With r2SCAN meta-GGA, we obtain for Cu2Al2Si (P-3m1) a theoretical energy gap of 0.00 eV.
With HSE06 hybrid DFT, we obtain for CuLaSeS (P1) a theoretical energy gap of 1.81 eV.
Calculations on AgTe2I (P2_1/c) with HSE06 hybrid DFT yield a theoretical energy gap of 1.72 eV.
Calculations on Eu9O6N2Cl2 (R-3m) with DFT (PBE) yield a theoretical energy gap of 0.00 eV.
With HSE06 hybrid DFT, we obtain for Cs2BiClF4 (Amm2) a theoretical energy gap of 5.01 eV.
With HSE06 hybrid DFT, we obtain for SnAg2Br6 (P-31m) a theoretical energy gap of 1.96 eV.
With r2SCAN meta-GGA, we obtain for Al2ZnCu2Se5 (C222) a theoretical energy gap of 1.23 eV.
With r2SCAN meta-GGA, we obtain for Zn26Sr24Ba25 (P2/m) (spin-unpolarized) a theoretical energy gap of 0.00 eV.
Calculations on CH3Br (Cmc2_1) with r²SCAN+D4 yield a theoretical energy gap of 5.04 eV.
With HSE06 hybrid DFT, we obtain for SnRb6I10 (P-31c) a theoretical energy gap of 1.44 eV.
Calculations on rhodium(III) oxide hydroxide (Pmn2_1) with r²SCAN+U yield a theoretical energy gap of 1.36 eV.
Calculations on Pb2CaTeO6 (R-3) with HSE06 hybrid DFT yield a theoretical energy gap of 4.29 eV.
Calculations on Cu2B2O5 (P-1) with r2SCAN meta-GGA yield a theoretical energy gap of 1.02 eV.
With HSE06+D3, we obtain for Ag3SBr (Pm-3m) a theoretical energy gap of 2.09 eV. In experiments on Ag3SBr (cubic anti-perovskite, Pm-3m), the band gap is 0.97 eV (film, photothermal deflection spectroscopy).
Calculations on Mo5Ge3 (I4/mcm) with r2SCAN meta-GGA yield a theoretical energy gap of 0.00 eV. Experiment gives it a band gap of 0 eV (metallic, no gap).
Calculations on Be3O2F2 (Cmc2_1) with r2SCAN meta-GGA yield a theoretical energy gap of 8.46 eV.
Calculations on NaSbSeS (Cc) with r2SCAN meta-GGA yield a theoretical energy gap of 1.43 eV.
Calculations on In2NiY (Cmcm) with DFT (PBE) yield a theoretical energy gap of 0.00 eV.
With r2SCAN meta-GGA, we obtain for Ca2KN6 (I4/mmm) a theoretical energy gap of 0.00 eV.
With r2SCAN meta-GGA, we obtain for rubidium tetrafluoroaurate(III) (C2/m) a theoretical energy gap of 3.19 eV.
Calculations on FeMnRbS3 (C222_1) with r2SCAN meta-GGA yield a theoretical energy gap of 0.79 eV.
With HSE06 hybrid DFT, we obtain for CuCN (P63mc) a theoretical energy gap of 2.50 eV.
With HSE06 hybrid DFT, we obtain for KNaPtTe2 (Pmmn) a theoretical energy gap of 1.23 eV.
Calculations on CsLiSO4 (F-43m) with HSE06 hybrid DFT yield a theoretical energy gap of 7.07 eV.
With HSE06 hybrid DFT, we obtain for CdLu2Li2Te5 (P3m1) a theoretical energy gap of 1.72 eV.
Calculations on 1T-zirconium(IV) telluride (P-3m1) with HSE06 hybrid DFT yield a theoretical energy gap of 0.00 eV.
Calculations on NpRb2F8 (I4/mmm) with r2SCAN meta-GGA yield a theoretical energy gap of 0.89 eV.
Calculations on Ni2TiScSi2 (Pmn2_1) with r2SCAN meta-GGA yield a theoretical energy gap of 0.00 eV.
Calculations on LiOH·2H2O (P1) with HSE06 hybrid DFT yield a theoretical energy gap of 6.85 eV.
With an optimally tuned hybrid, we obtain for tripotassium phosphide (P6_3/mmc) a theoretical energy gap of 1.23 eV.
Calculations on Mg5BaP4 (P2/c) with HSE06 hybrid DFT yield a theoretical energy gap of 2.12 eV.
With HSE06 hybrid DFT, we obtain for Hg3TlO2F3 (Cm) a theoretical energy gap of 2.73 eV.